{"formula": "HoMn2Al2C", "sg": "P4/mmm", "xc": "r²SCAN", "formation energy [eV per atom]": -0.29}
{"formula": "Li2ZnMnF6 (lithium zinc manganese fluoride)", "sg": "R3", "xc": "HSE06", "calculated least direct gap [eV]": 5.25}
{"formula": "Sc2Zr2N3 (scandium zirconium nitride)", "sg": "C2/m", "xc": "r2SCAN with the coupling to phonons", "Sommerfeld coefficient γ in r2SCAN, with any correction for spin-orbit coupling [mJ/(mol K²)]": 6.45}
{"formula": "Cs2NaCrF6 (cesium sodium chromium fluoride)", "sg": "R-3m", "xc": "r2SCAN+U", "volume [Å³ per atom]": 17.0, "measured": "volume 17.06 Å³/atom (diffraction)"}
{"formula": "Ca4Ti3O10 (calcium titanium oxide)", "sg": "Pbca", "xc": "r2SCAN+U+rVV10", "formation energy [eV per atom]": -3.44, "measured": "formation enthalpy -5671.7 kJ/mol, or -3.4578 eV/atom (298 K)"}
{"formula": "Sc2SnTe4 (scandium tin telluride)", "sg": "C2/m", "xc": "r²SCAN", "calculated band gap [eV]": 0.16}
{"formula": "MgNi4O8 (magnesium nickel oxide)", "sg": "R-3m", "case": "temperature: 300", "xc": "Boltzmann equation in PET-OMat, on a structure that the potential relaxed and DFT didn't", "remark": "without scattering by spins", "mean lattice thermal conductivity at 300 K by the Boltzmann equation in a learned potential [W/(m K)]": 18.30, "lattice thermal conductivity in its best direction at 300 K by the Boltzmann equation in a learned potential [W/(m K)]": 24.07, "lattice thermal conductivity in its worst direction at 300 K by the Boltzmann equation in a learned potential [W/(m K)]": 6.75, "ratio of the best direction's lattice thermal conductivity to the worst's at 300 K by the Boltzmann equation in a learned potential": 3.57, "mean lattice thermal conductivity with one isotope of each element at 300 K by the Boltzmann equation in a learned potential [W/(m K)]": 18.75, "lattice thermal conductivity along a at 300 K by the Boltzmann equation in a learned potential [W/(m K)]": 24.07}
{"formula": "MnP-type NiSi", "sg": "Pnma", "xc": "GGA-PBEsol", "shear modulus [GPa]": 89, "Young's modulus [GPa]": 229, "measured": "NiSi (Pnma): Young's modulus 132 GPa (average in polycrystalline thin film)"}
{"formula": "K2S3 (potassium sulfide)", "sg": "Cmc21", "xc": "r²SCAN", "net magnetic moment [μB per atom]": 0.00}
{"formula": "Ba3Cr2O8", "sg": "R-3m", "xc": "r2SCAN with the gap of HSE06, with independent particles", "film's extinction coefficient k at 193 nm": 0.35, "film's refractive index n at 193 nm": 2.26}
{"formula": "Ag2ZnMnO4 (silver zinc manganese oxide)", "sg": "P2/c", "xc": "r2SCAN+U", "calculated least direct gap [eV]": 1.36}
{"formula": "Ta-Ni-Ga compound Ta4NiGa", "sg": "P4/mcc", "xc": "the Boltzmann equation for a metal (on r2SCAN's electron-phonon coupling, with PBEsol's spin-orbit correction)", "mean free path of electrons at 300 K in r2SCAN, with any correction for spin-orbit coupling [nm]": 4.1, "phonon-limited resistivity at 300 K [μΩ cm]": 74.80, "resistivity at 300 K of a square wire 8 nm wide in r2SCAN, with any correction for spin-orbit coupling [μΩ cm]": 70.1, "Drude lifetime of the electrons at 300 K in r2SCAN, with any correction for spin-orbit coupling [fs]": 12.9, "ratio of the highest to the lowest resistivity by direction in r2SCAN, with any correction for spin-orbit coupling": 1.84, "phonon-limited resistivity at 300 K along the best direction in r2SCAN, with any correction for spin-orbit coupling [μΩ cm]": 52.04}
{"formula": "Sr-Cu-Zn compound SrCu9Zn2", "sg": "I41/amd", "xc": "r2SCAN, from the optical spectrum", "plasma energy of the free electrons [eV]": 4.56}
{"formula": "Tb3GaTe2 (terbium gallium telluride)", "sg": "C2/m", "xc": "r²SCAN", "volume [Å³ per atom]": 28.6}
{"formula": "Cu2SiTe3", "sg": "Cc", "case": "gap: own, wavelength: 589, thickness: 500", "xc": "r2SCAN with independent particles and r2SCANh's gap, at long wavelengths", "long-wave refractive index by independent particles": 3.484, "long-wave birefringence by independent particles": 0.244}
{"formula": "CaNiSi2O6 clinopyroxene", "xc": "r2SCAN+U", "shear modulus [GPa]": 70, "Young's modulus [GPa]": 176}
{"formula": "Ca3In2O6 (calcium indium oxide)", "sg": "Pmc21", "case": "(001) surface plane", "xc": "r²SCAN", "surface energy [J/m²]": 1.33}
{"formula": "BaYCuTe3 (barium yttrium copper telluride)", "sg": "Cmcm", "xc": "a photodiode's simulation (drift-diffusion, with HSE06's gap and AMSET on r2SCAN's bands)", "photodiode bandwidth [GHz]": 1.98, "bandwidth-efficiency product [GHz]": 1.98, "saturation current density [A/cm²]": 152.7, "quantum efficiency at 248 nm [%]": 100}
{"formula": "ordered Ga0.5Al0.5Sb", "sg": "R3m", "xc": "r²SCAN", "lattice thermal conductivity in its best direction at 300 K by the Boltzmann equation in r2SCAN [W/(m K)]": 42.22}
{"formula": "Ti3GeO", "sg": "Cmcm", "xc": "GGA-PBEsol", "resistivity at 300 K of a square wire 8 nm wide [μΩ cm]": 55.3}
{"formula": "MgSnP2 (magnesium tin phosphide)", "sg": "I-42d", "case": "temperature: 300, mass of: P, mass: 74.9", "xc": "Boltzmann equation in r2SCAN+rVV10, with P's mass set to 74.9", "mean lattice thermal conductivity at 300 K by the Boltzmann equation in r2SCAN, with one element's mass changed [W/(m K)]": 17.21, "lattice thermal conductivity in its best direction at 300 K by the Boltzmann equation in r2SCAN, with one element's mass changed [W/(m K)]": 18.19, "lattice thermal conductivity in its worst direction at 300 K by the Boltzmann equation in r2SCAN, with one element's mass changed [W/(m K)]": 16.72, "ratio of the best direction's lattice thermal conductivity to the worst's at 300 K by the Boltzmann equation in r2SCAN, with one element's mass changed": 1.09, "mean lattice thermal conductivity with one isotope of each element at 300 K by the Boltzmann equation in r2SCAN, with one element's mass changed [W/(m K)]": 17.60, "mean width of the phonons, as a share of their frequency, at 300 K by the Boltzmann equation in r2SCAN, with one element's mass changed [%]": 0.59}
{"formula": "Ba3Ru2O9 (barium ruthenium oxide)", "sg": "R-3c", "xc": "Meep, on r2SCAN", "wire-grid extinction ratio at 365 nm [dB]": 10.6, "wire-grid transmittance at 365 nm [%]": 71}
{"formula": "In4Te3 (indium telluride)", "sg": "Pnnm", "case": "(011) surface plane", "xc": "r2SCAN+rVV10", "remark": "perhaps lowered by a distortion", "surface energy [J/m²]": 0.43}
{"formula": "wurtzite ZnO", "sg": "P63mc", "xc": "GGA-PBEsol", "formation energy [eV per atom]": -1.47, "measured": "formation enthalpy -351 kJ/mol (hexagonal, 298 K)"}